DFT results

- NiAgSn2 in P21/m, -4.5% [010] uniaxial strain: HSE06 calculated band gap 0.0 eV
- Mn2Ge in P63/mmc, spins ferromagnetic: LDA magnetic moment 1.5 Bohr magnetons per atom
- MnGaGe in P4/nmm, +1.2% biaxial strain parallel to (001): rSCAN (remark: doubtful) average volume per atom 15 Å³ per atom
- C14H10As4 in P-1: rVV10 hole effective mass (harmonic mean over directions) 0.832 m₀
- Mg2RuH6 in Fm-3m, -2% [111] uniaxial strain: HSE06 calculated smallest direct gap 4.568 eV, E(ε) − E(0) 1.515 meV per atom, uniaxial stress σ (positive in tension) -2.900 GPa
- Co3GaGe2 in P6/mmm: HSE03 magnetic moment 0.2 Bohr magnetons per atom
- SrCu2Se4 in I41/a, +1.2% biaxial strain parallel to (001): optPBE-vdW average volume per atom 26 Å³ per atom
- MoNi3Ag4 in R3m: PET-OMat-S (machine-learned potential) incompressibility 135 GPa
- zinc metasilicate (ZnSiO3) in Ibam, +1% [001] uniaxial strain: r2SCAN (remark: without LO-TO splitting) highest Γ-point phonon frequency 1109 cm-1
- Mg2TiNbIr2Zn2 in P-4m2: PBEsol average volume per atom 15 Å³ per atom
- La2Pt3ZnSn4 in P-4m2, +3% biaxial strain in the (001) plane: LAK density of electronic states g(E) within roughly 0.2 eV on either side of the Fermi level 0.414 states/eV per atom
- lithium orthoarsenate (Li3AsO4) in P-43n, under biaxial strain of +3% in the (001) plane, other dimensions fixed: PBE0-1/3 threshold energy for strong absorption (10 per micrometer) 8.189 eV, spectral reflectance at 589 nm 5.155 %, n(589 nm) 1.587, extinction coefficient κ (λ = 589 nm) 0.000, n(193 nm) 1.736, extinction coefficient κ (λ = 193 nm) 0.000
- PtZr3S6Se2 in R-3m: TASK calculated band gap 0.8 eV
- ZrPtGe2 in P4/nmm, under an applied pressure of 8 GPa: MACE-MPA-0 (machine-learned potential) average volume per atom 17 Å³ per atom
- Rb2NaNF6 in Fm-3m, at the lattice parameters of Cs2NaNF6: LDA calculated band gap 2.8 eV
- SnCl2 in Fm-3m: LAK calculated band gap 3.2 eV [experiment: SnCl2 (Pnma): band gap = 3.9 eV (300 K, diffuse reflectance)]
- Ag5Au3 in P4/mmm, at the lattice parameters of Ag5Cu3: r2SCAN mean NN distance 2.729 Å, first-shell ⟨d⟩ at the Au site 2.844 Å
- Cs2SiH6 in Fm-3m, -1% [001] uniaxial strain: PBEsol E(ε) − E(0) 0.248 meV per atom, uniaxial stress σ (positive in tension) -0.231 GPa
- CuV2Si2 in P4/mbm: PBEsol density of electronic states g(E) within roughly 0.2 eV on either side of the Fermi level 1.073 states/eV per atom
- LiAg2Cl3 in Cmcm: r2SCAN electron band mass 0.35 m₀
- Au3Ge in Pmmn: SCAN (remark: doubtful) n(589 nm) 2.872
- MgScBi in P4/nmm: r2SCAN density of electronic states g(E) within roughly 0.2 eV on either side of the Fermi level 0.733 states/eV per atom
- Ag2CaGeS2Se2 in Fmm2: r2SCAN enthalpy of formation -0.8 eV per atom
- Sc5GaN6 in C2/m, +2% biaxial strain parallel to (001): PBEsol average volume per atom 11 Å³ per atom
- ScInS2 in P63/mmc, under biaxial strain of +1% in the (10-10) plane, other dimensions fixed: r2SCAN electron band mass 0.43 m₀
- MgSnB4 in P6/mmm: WC density of electronic states g(E) within roughly 0.2 eV on either side of the Fermi level 0.293 states/eV per atom
- HfRh5 in Cmmm: HSE06 enthalpy of formation -0.6 eV per atom
- indium orthoniobate (InNbO4) in P2/c, +1.5% [010] uniaxial strain: HSE06 threshold energy for strong absorption (10 per micrometer) 5.210 eV, spectral reflectance at 589 nm 13.47 %, n(589 nm) 2.160, extinction coefficient κ (λ = 589 nm) 0.000, n(193 nm) 2.570, extinction coefficient κ (λ = 193 nm) 1.460
- Zr2CoNiSi2 in C2/m: r2SCAN elastic Debye temperature θ_D 548.3 K
- SnO in Pca21, +3% uniaxial strain along [100]: DSH calculated band gap 2.5 eV [experiment: unstrained SnO (P4/nmm): band gap = 0.7 eV]
- TiSn3O8 in Immm, +2% biaxial strain parallel to (001): DD-PBE0 calculated band gap 3.5 eV
- Mg2LuTaO6 in R3: PBEsol (remark: doubtful) hole effective mass (harmonic mean over directions) 1.921 m₀